Computed values

At the RS-DDH level, WMo2STe3Se2 [Cm] (under biaxial strain of +3% in the (001) plane, other dimensions fixed) shows a calculated direct band gap of 1.418 eV.
According to DFT-r2SCAN, V5Ru [Cmmm] (+1.5% biaxial strain in the (100) plane) has a V/N of 13.3 A^3/atom.
According to DFT-HSE06, ZrRh2 [Fd-3m] (with the lattice vectors of ZrCo2) has a DOS near E_F (about ±0.2 eV) of 0.649 states/eV per atom.
At the vdW-DF3-opt2 level, Ta2TiVN4 [P4mm] shows a DOS near E_F (about ±0.2 eV) of 0.535 states/eV per atom.
At the PET-MAD-S 1.6 (machine-learned potential) level, CsNaMg2As2 [P4mm] shows a V/N of 28.8 A^3/atom.
At the BEEF-vdW level, rutile VO2 (+1% axial strain in the [110] direction) shows a V/N of 10.1 A^3/atom. Experiment gives unstrained VO2 (P42/mnm) a volume of 9.77 Å³/atom (diffraction).
According to M06-SX, InAlPAs [Pmm2] has a calculated direct band gap of 1.971 eV.
At the DFT-HSE06 level, YAlF6 [Fm-3m] (-1.5% biaxial strain parallel to (001)) shows a calculated E_g of 9.63 eV.
At the MACE-MPA-0 (machine-learned potential) level, TiVC2 [R-3m] shows a V/N of 9.5 A^3/atom.
According to DFT (LDA), CrFePt2Pd2Cu2 [C222] (remark: not the ground state) has a net magnetization of 0.80 μB per atom.
At the TM level, Rb5NaO2Te [P4/mmm] shows a calculated E_g of 0.40 eV.
According to r2SCAN+SOC, Ni3Rh [Pm-3m] has a net magnetization of 0.85 μB per atom.
According to SCAN+rVV10, Li3SbS4 [P-43m] (-0.5% biaxial strain parallel to (001)) has a V/N of 21.1 A^3/atom.
At the DFT-r2SCAN level, Ba2Cd4P2SbAs [I4mm] shows a V/N of 31.3 A^3/atom.
According to AM05, K3InNb2O8 [P-3m1] has a calculated E_g of 4.16 eV.
At the PET-MAD-S 1.6 (machine-learned potential) level, Ti3Nb2Pd [P4/mmm] shows a K_0 of 126 GPa.
According to HISS, Ca3AgIn2 [P4/mmm] has a calculated E_g of 0.00 eV.
According to mBEEF, Ca2La4Pd3Pt3 [I4/mmm] has a DOS near E_F (about ±0.4 eV) of 0.523 states/eV per atom.
According to DFT-PBEsol, KTlTeSe4 [Cm] has a polycrystalline transverse sound velocity of 1.383 km/s and a θ_D from elastic constants of 150.6 K.
At the DFT-PBEsol level, ordered HgS0.25Se0.75 [Pm] shows a polycrystalline shear modulus in the Voigt-Reuss-Hill approximation of 14.07 GPa, a polycrystalline Young's modulus (Hill) of 38.77 GPa, a highest Γ-point phonon frequency of the simulation cell of 246.0 1/cm, a VRH Poisson's ratio of 0.378, a polycrystalline longitudinal elastic wave velocity v_l of 3.001 km/s and a polycrystalline transverse sound velocity of 1.330 km/s.
According to MS-PBEl, TiIrCoAl [F-43m] (under 4 GPa pressure) has a net magnetization of 0.25 μB per atom.
According to AM05, PdSn2 [Pnnm] has a V/N of 22.0 A^3/atom. When PdSn2 (I41/acd) is measured, the volume is 21.37 Å³/atom (diffraction).
According to WC, LaScCu2 [P4/mmm] (with the lattice vectors of LaScZn2) has a (ρλ)_ab of 9.880 10⁻¹⁶ Ω m² and a (ρλ)_c of 15.21 10⁻¹⁶ Ω m².
At the DFT-HSE06 level, HfPtPd2 [P4/mmm] shows an elastic stiffness c33 of 317.5 GPa, an elastic stiffness c44 of 121.0 GPa, a VRH Poisson's ratio of 0.287, a polycrystalline longitudinal elastic wave velocity v_l of 4.776 km/s, a polycrystalline transverse sound velocity of 2.611 km/s and a θ_D from elastic constants of 345.0 K.
According to r2SCAN+SOC, ordered CdS0.25Te0.75 [Cm] has a calculated direct band gap of 0.640 eV.
At the r2SCAN+D3(BJ) level, ordered Zr0.5Ti0.5Se2 [P2/m] (-3% [010] uniaxial strain, lateral dimensions fixed) (remark: without LO-TO splitting) shows a highest-frequency Γ mode without LO–TO splitting of 300 1/cm.
At the DFT-PBEsol level, PbCaF4 [P4/mmm] shows an elastic stiffness c13 of 55.61 GPa, an elastic stiffness c33 of 145.7 GPa, an elastic stiffness c44 of 25.64 GPa, a VRH Poisson's ratio of 0.329, a polycrystalline longitudinal elastic wave velocity v_l of 4.527 km/s and a polycrystalline transverse sound velocity of 2.288 km/s.
At the HSE03 level, SrFe2S4 [I4/m] (remark: without LO-TO splitting) shows a highest-frequency Γ mode without LO–TO splitting of 394 1/cm.
At the DFT-PBEsol level, CdZn2Se3 [P3m1] shows a min. optical phonon freq. at Γ (imag. as negative) of 36.29 1/cm.
At the r2SCAN+D3(BJ) level, SbScSe2Te [Cm] shows a V/N of 27.9 A^3/atom.
At the DFT-r2SCAN level, CaTaO3 [P4/mbm] shows a ΔE_f of -3.06 eV/atom.
At the vdW-DF-cx level, ScHf5 [P-62m] shows a DOS near E_F (about ±0.2 eV) of 0.686 states/eV per atom.